| Compound | Symmetry | Method | Volume [A^3/atom] | experiment |
|---|---|---|---|---|
| sphalerite-type CdSe | - | GGA-PBE | 30 | CdSe (P63mc): volume = 28.05 Å³/atom (diffraction) |
| ZrVB$_{2}$ | P4/mmm, No. 123 | DFT-LDA | 12 | - |